MgPt2In (space group Fm-3m) | GGA-PBEsol | computed band gap: 0.00 eV
ordered GaTe0.5S0.5 (space group P63mc) | DD-r2SCANH | computed band gap: 1.79 eV
CaSnSeO6 (space group P312) | evGW0@PBEsol | computed band gap: 4.94 eV
CsIO3 (space group Pmn21) | GW (G0W0 from r2SCAN) | computed band gap: 4.49 eV [experiment: CsIO3 (R3m): band gap 4.2 eV (powder)]
ordered PtSi0.25Ge0.75 (space group Cm) | HSE | computed band gap: 0.00 eV
Ruddlesden-Popper dibarium stannate, +1% strain applied along the [001] axis | HSE | computed band gap: 4.39 eV
La2Al2SeS3 (space group Pm) | r²SCAN | computed band gap: 1.29 eV
Sc2GaN3 (space group I4/mmm) | ωB97X | computed band gap: 6.33 eV
Sr2MnO3 (space group Immm), -1% uniaxial strain along [010] | r²SCAN | computed band gap: 0.00 eV
ZrCo2Al (space group I4/mmm) | HISS | computed band gap: 0.00 eV
Al2InP3 (space group P3m1) | r²SCAN | computed band gap: 1.58 eV
Al6P2AsSb3 (space group P3m1), lattice parameters set to Ga6P2AsSb3 values | HISS+SOC | computed band gap: 0.89 eV
YAgSe2 (space group P212121) | DD-r2SCANH | computed band gap: 2.33 eV
K2InGaH4 (space group Amm2) | PBEsol0 | computed band gap: 2.38 eV
FeB2 (space group P6/mmm) | PBEsol+DMFT | computed band gap: 0.00 eV
Ba2LaNbO6 (space group I4/m), -1.6% uniaxial strain along [100] | HSE | computed band gap: 4.59 eV
ordered Mg0.5Cd0.5As2 (space group F222), 1/1 SL | PBEsol+D3(BJ) | computed band gap: 0.84 eV
Ca4PdZn (space group P4/mmm) | optB88-vdW | computed band gap: 0.00 eV
ScO2 (scandium dioxide) (space group P-1), +2% strain applied along the [001] axis | HSE03 | computed band gap: 0.00 eV
Ti2IrAl5 (space group C222) | rev-vdW-DF2 | computed band gap: 0.00 eV
Ga4N3P (space group Cm) | HSE | computed band gap: 0.41 eV
ScBiO4 (space group C2/c) | M06-SX | computed band gap: 3.12 eV
AuCu3 (space group P63/mmc) | HSE | computed band gap: 0.00 eV [experiment: AuCu3 (Fm-3m): band gap 0 eV (a metal, no gap)]
4H-carborundum, ε_biax = -1.5% in the (11-20) plane, all other strains zero | DD-r2SCANH | computed band gap: 3.37 eV [experiment: unstrained SiC (4H, P63mc): band gap 3.26 eV (300 K)]
In5PAsSb3 (space group Imm2), pressure: 1 GPa | GGA-PBEsol | computed band gap: 0.00 eV
SrAg2P4 (space group I4/mmm) | r²SCAN | computed band gap: 0.00 eV
Li2ThGeSe4 (space group P2/m) | TPSSh | computed band gap: 1.58 eV
W3Ti (space group Ama2), on the lattice of W3Mo | HSE | computed band gap: 0.00 eV
Sr2NiSi3 (space group Pmm2) | GGA-PBEsol | computed band gap: 0.00 eV
HfTiSi2O8 (space group I-4m2) | BLYP | computed band gap: 2.37 eV
Zr4NiGa (space group I422) | PBEsol+DMFT | computed band gap: 0.00 eV
α-elemental boron (space group R-3m), pressure: 7.5 GPa | HSE | computed band gap: 1.97 eV [experiment: B (phase not stated) at ambient pressure: band gap 1.55 eV (298 K)]